First-principles data

Rb2Na2OBr2 (I4/mmm, #139) was studied in HSE06@PBE, where its theoretical smallest direct gap equals 2.445 eV.
Within PBEsol, AgP2 (P21/c, #14) ((001) plane strained biaxially by -1%) is found to have a theoretical smallest direct gap of 0.697 eV.
Within HSE06@PBE, ZnSe (P63mc) (on the lattice of ZnS) is found to have a theoretical smallest direct gap of 3.203 eV. Experimentally, unstrained ZnSe (F-43m) has a band gap of 2.6 eV (0 K).
Ba2BiTaO6 (Pmm2, #25) ((100) plane strained biaxially by +4.5%) was studied in HSE06@PBE, where its theoretical smallest direct gap equals 3.143 eV. In the lab, Ba2BiTaO6 (R-3) shows a band gap of 3.2 eV (film, 40 nm, optical absorption).